Calculated properties

Within r2SCAN+rVV10, rhombohedral Sc₃CuC [R3̄c] is found to have an average volume per atom of 17.3 A^3/atom.

Within r2SCAN+rVV10, tetragonal LiAgI₂ [P4̄m2] is found to have an average volume per atom of 33.2 A^3/atom.

hexagonal Li₅Sr [P6/mmm] was studied in GGA-PBEsol, where its crystallographic density D_x equals 1.29 g/cm3 and its Fermi-level density of states equals 0.65 per eV per atom.

Li6NBr3 [Fm-3m] was studied in r2SCAN+rVV10, where its ΔH_f equals -1.18 eV/atom.

Within Boltzmann equation in r2SCAN, KMgSb [P4/nmm] (temperature: 300, grain: 50) is found to have an average lattice thermal conductivity at 300 K from the Boltzmann transport equation with r2SCAN of 3.79 W/(m K), a smallest eigenvalue of the κ_L tensor at 300 K (r2SCAN-BTE) of 1.57 W/(m K), an anisotropy factor κ_lat(max)/κ_lat(min) at T = 300 K from the BTE with the r2SCAN meta-GGA of 3.13, a mean relative phonon linewidth at 300 K (BTE, r2SCAN) of 1.4 %, an off-diagonal fraction κ_OD/κ_L at 300 K (BTE, r2SCAN) of 2 % and a κ_L (r2SCAN, T = 300 K, grain size 50 nm) of 2.3 W/(m K).

Measurements on LiCrO2 (R-3m) find a bulk modulus of 161 GPa (powder, 300 K, synchrotron X-ray diffraction in a diamond anvil cell with neon). O3-LiCrO₂ was studied in r2SCAN+U, where its volumetric elastic modulus equals 138 GPa, its elastic shear modulus equals 87 GPa and its modulus of elasticity in tension equals 216 GPa.

Within HSE06+D3, monoclinic MoSe₂ [C2/m] is found to have an average volume per atom of 19.1 A^3/atom.

BeP2 [I41/amd] was studied in r²SCAN, where its average volume per atom equals 15.7 A^3/atom.